Computed values

- orthorhombic indium orthovanadate: r2SCAN pressure coefficient dω/dp of the highest optical phonon 1.6 cm-1/GPa, mode Grüneisen parameter γ(ω_max) 0.14, minimum of −∂ln ωi/∂ln V over modes with ωi ≥ 50 cm-1 -1.1, bulk modulus (K) 81 GPa [measured: bulk modulus = 69 GPa (powder, synchrotron X-ray diffraction in a diamond-anvil cell)]
- SiAsTe3 in R-3: r2SCAN+rVV10 pressure coefficient dω/dp of the highest optical phonon 3.4 cm-1/GPa, mode Grüneisen parameter γ(ω_max) 0.16, minimum of −∂ln ωi/∂ln V over modes with ωi ≥ 50 cm-1 0.1, bulk modulus (K) 24 GPa
- Sc₄As₃S in #65: r2SCAN pressure coefficient dω/dp of the highest optical phonon 3.8 cm-1/GPa, mode Grüneisen parameter γ(ω_max) 1.26, minimum of −∂ln ωi/∂ln V over modes with ωi ≥ 50 cm-1 0.6, bulk modulus (K) 94 GPa
- SrSi6 in Cmcm: r2SCAN pressure coefficient dω/dp of the highest optical phonon 7.7 cm-1/GPa, mode Grüneisen parameter γ(ω_max) 1.41, minimum of −∂ln ωi/∂ln V over modes with ωi ≥ 50 cm-1 -0.04, bulk modulus (K) 80 GPa
- Al₄Ba in #139: r2SCAN pressure coefficient dω/dp of the highest optical phonon 9.1 cm-1/GPa, mode Grüneisen parameter γ(ω_max) 1.48, minimum of −∂ln ωi/∂ln V over modes with ωi ≥ 50 cm-1 0.9, bulk modulus (K) 54 GPa
- Pt₂Nb in #71: r2SCAN pressure coefficient dω/dp of the highest optical phonon 1.9 cm-1/GPa, mode Grüneisen parameter γ(ω_max) 2.61, minimum of −∂ln ωi/∂ln V over modes with ωi ≥ 50 cm-1 2.2, bulk modulus (K) 261 GPa
- VInF₄ in #15: r2SCAN+U pressure coefficient dω/dp of the highest optical phonon 2.0 cm-1/GPa, mode Grüneisen parameter γ(ω_max) 0.12, minimum of −∂ln ωi/∂ln V over modes with ωi ≥ 50 cm-1 -0.07, bulk modulus (K) 34 GPa
- stannite copper cadmium tin sulphide: r2SCAN pressure coefficient dω/dp of the highest optical phonon 6.7 cm-1/GPa, mode Grüneisen parameter γ(ω_max) 1.40, minimum of −∂ln ωi/∂ln V over modes with ωi ≥ 50 cm-1 -1.6, bulk modulus (K) 72 GPa
- hexagonal yttrium trihydroxide: r2SCAN pressure coefficient dω/dp of the highest optical phonon 2.2 cm-1/GPa, mode Grüneisen parameter γ(ω_max) 0.05, minimum of −∂ln ωi/∂ln V over modes with ωi ≥ 50 cm-1 -7.63, bulk modulus (K) 80 GPa
- Cd₃HgTe₄ in #215: r2SCAN+rVV10 pressure coefficient dω/dp of the highest optical phonon 7.2 cm-1/GPa, mode Grüneisen parameter γ(ω_max) 2.00, minimum of −∂ln ωi/∂ln V over modes with ωi ≥ 50 cm-1 1.4, bulk modulus (K) 43 GPa
- thortveitite-type YPS: r2SCAN pressure coefficient dω/dp of the highest optical phonon 4.8 cm-1/GPa, mode Grüneisen parameter γ(ω_max) 0.64, minimum of −∂ln ωi/∂ln V over modes with ωi ≥ 50 cm-1 -2.3, bulk modulus (K) 145 GPa [measured: Y2Si2O7 (γ, P21/c): bulk modulus = 112 GPa (ceramic)]
- AlInZnO₄ in #63: r2SCAN pressure coefficient dω/dp of the highest optical phonon 5.4 cm-1/GPa, mode Grüneisen parameter γ(ω_max) 1.18, minimum of −∂ln ωi/∂ln V over modes with ωi ≥ 50 cm-1 -3.0, bulk modulus (K) 172 GPa
- AlInCu₂Te₄ in #82: r2SCAN+rVV10 pressure coefficient dω/dp of the highest optical phonon 7.6 cm-1/GPa, mode Grüneisen parameter γ(ω_max) 1.39, minimum of −∂ln ωi/∂ln V over modes with ωi ≥ 50 cm-1 -1.6, bulk modulus (K) 55 GPa
- MnAs₂O₆ in #162: r2SCAN+U pressure coefficient dω/dp of the highest optical phonon 3.9 cm-1/GPa, mode Grüneisen parameter γ(ω_max) 0.74, minimum of −∂ln ωi/∂ln V over modes with ωi ≥ 50 cm-1 0.22, bulk modulus (K) 141 GPa
- ZnBeGe2N4 in I-4: r2SCAN pressure coefficient dω/dp of the highest optical phonon 4.4 cm-1/GPa, mode Grüneisen parameter γ(ω_max) 1.13, minimum of −∂ln ωi/∂ln V over modes with ωi ≥ 50 cm-1 0.45, bulk modulus (K) 197 GPa
- CrBiTeO₆ in #163: r2SCAN+U pressure coefficient dω/dp of the highest optical phonon 4.7 cm-1/GPa, mode Grüneisen parameter γ(ω_max) 0.97, minimum of −∂ln ωi/∂ln V over modes with ωi ≥ 50 cm-1 -0.78, bulk modulus (K) 147 GPa